Crystal, Space group, Method, Volume [Å³/atom], experimental value
LaGdO3, R3c, r2SCAN, 16.3, -
orthorhombic CsAu(OH)4, "Amm2, orthorhombic", r2SCAN+rVV10, 12.4, -
hexagonal LiErPtSn, "P6_3mc, hexagonal", PBE, 19.4, -
rhombohedral Li3YCl6, "R3, rhombohedral", r2SCAN+rVV10, 21.2, -
trigonal CaMg2N2, "P-3m1, trigonal", r2SCAN, 13.1, -
hexagonal BaO, "P6_3/mmc, hexagonal", PBE, 21.6, -
tetragonal TlAuCl4, "I4/mcm, tetragonal", r2SCAN+rVV10, 28.6, TlAuCl4 (C2/c): volume 28.26 Å³/atom (diffraction)
MgCoIO6, P312, r2SCAN, 10.5, -
monoclinic PbCdI2Br2, "C2/m, monoclinic", r2SCAN+rVV10, 35.7, -
orthorhombic Ta5PtB4, "Pmmn, orthorhombic", PBE, 12.5, -
orthorhombic Mn3PtB2, "Amm2, orthorhombic", r2SCAN, 11.3, -
cubic Zr6PtCd, "Pm-3, cubic", r2SCAN, 21.1, -
orthorhombic CsSmCdTe3, "Cmcm, orthorhombic", PBE, 40.1, "volume 37.87 Å³/atom (293 K, diffraction)"
monoclinic ordered CdAs0.5P1.5, "Pc, monoclinic", r2SCAN+rVV10, 24.0, -
LaPd2Si, Pnma, r2SCAN, 19.2, -
NiSn, P63/mmc, r2SCAN, 17.0, volume 18.18 Å³/atom (diffraction)
cubic Th2RhBi2, "Pn-3m, cubic", r2SCAN+D4, 29.8, -
hexagonal Li5AlGe2, "P-6m2, hexagonal", PBE, 17.2, -
fluorite ThO2, -, r2SCAN, 14.7, volume 14.57 Å³/atom (diffraction)
Cs3MnCl5, I4/mcm, r2SCAN+rVV10, 33.6, -
GaAlSiO4, P63, r2SCAN, 14.4, -
monoclinic AuPO4, "C2/c, monoclinic", r2SCAN, 14.2, -
tetragonal NaSr2Fe2O6, "I4/mmm, tetragonal", r2SCAN, 12.6, -
Cs3SnF5, I4cm, r2SCAN, 25.1, -
perovskite YGaO3, "Pnma, orthorhombic", r2SCAN, 11.0, -
NbIrGa, F-43m, r2SCAN, 18.1, -
rhombohedral Ra3Pr4O9, "R3, rhombohedral", r2SCAN, 19.9, -
monoclinic Y3Bi5Se12, "Pm, monoclinic", r2SCAN, 30.2, -
LiTiCl3, F222, r2SCAN+U+rVV10, 21.2, -
hexagonal InGaO3, P63/mmc, HSE06, 11.5, volume 11.42 Å³/atom (diffraction)
tetragonal LiCoF4, "I4_1md, tetragonal", r2SCAN+U, 10.5, LiCoF4 (P21/c): volume 10.61 Å³/atom (diffraction)
Y4Cu4O9, R3m, r2SCAN, 14.5, -